Within HSE12s, perovskite yttrium scandate (-1% axial strain in the [001] direction) is found to have a calculated minimum direct band gap of 6.800 eV and an optical transition energy (median) of 10.76 eV.

Ba2ScTaO6 (space group P4/mmm) (-1.5% uniaxial strain along [001]) was studied in DFT-LDA, where its calculated energy gap equals 1.01 eV. Experiment gives unstrained Ba2ScTaO6 (Fm-3m) a band gap of 4.66 eV (powder, diffuse reflectance).

Ge2ZrSnO6 (space group P4/mmm, no. 123) was studied in r²SCAN, where its onset energy of strong light absorption (abs. coeff. 10/μm) equals 2.949 eV, its reflectivity at 589 nm equals 25.24 %, its index of refraction at 589 nm equals 3.019, its extinction coefficient k at 589 nm equals 0.008, its index of refraction at 193 nm equals 1.420 and its extinction coefficient k at 193 nm equals 1.169.

Within r²SCAN, FeCo3Sc2 (space group P63/mmc, no. 194) is found to have a total magnetic moment per atom of 0.95 Bohr magnetons per atom.